Computed values

Within DFT-PBEsol, parascandolaite (KMgF3) is found to have a K0 of 75 GPa. When it is measured, the bulk modulus is 75.6 GPa (298 K, ultrasonic pulse superposition).
α-MoB2 (space group P6/mmm) (at 8 GPa) was studied in DFT-PBE, where its atomic volume equals 8.6 A^3/atom. In experiments on MoB2 (P6/mmm) at ambient pressure, the volume is 8.27 Å³/atom (diffraction).
Within HSE06@PBE, antifluorite Li2O (+2.4% biaxial strain in the (111) plane) is found to have a calculated lowest direct bandgap of 6.751 eV.
Within PBE+D3(BJ), β-SiC (+1% uniaxial strain along [110]) is found to have a directionally averaged hole effective mass (harmonic mean) of 0.508 m0, an energy relative to the unstrained structure of 1.487 meV atom⁻¹ and a uniaxial stress (tension positive) of 4.620 GPa. Experiment gives unstrained SiC (3C, F-43m) a hole mass of 0.45 m_e.
Within DFT-PBEsol, antifluorite Li2S is found to have an electron band mass of 0.39 m0.
Within DFT-r2SCAN, hcp Sc (space group P6_3/mmc, hexagonal) is found to have an average DOS within approximately ±0.2 eV of the Fermi level of 1.923 states/eV per atom, an avg. Fermi velocity vF of 2.375 10⁵ m/s, a directionally averaged bare plasma frequency of 3.792 eV, a ħω_p,ab of 3.087 eV, a Drude ħω_p (c-axis component) of 4.907 eV and an orientationally averaged ρλ figure of merit of 9.089 10⁻¹⁶ Ω m².
Within DFT-r2SCAN, L12-ordered Pt3Cu is found to have an atomic volume of 14.4 A^3/atom.
Within DFT-PBEsol, AlH3 (space group R-3c) is found to have a single-crystal elastic constant C33 of 124.3 GPa, a single-crystal elastic constant C44 of 57.85 GPa, a polycrystalline P-wave velocity of 8.091 km s⁻¹, a polycrystalline transverse sound velocity of 5.534 km s⁻¹ and an elastic Debye temperature θD of 898.4 K.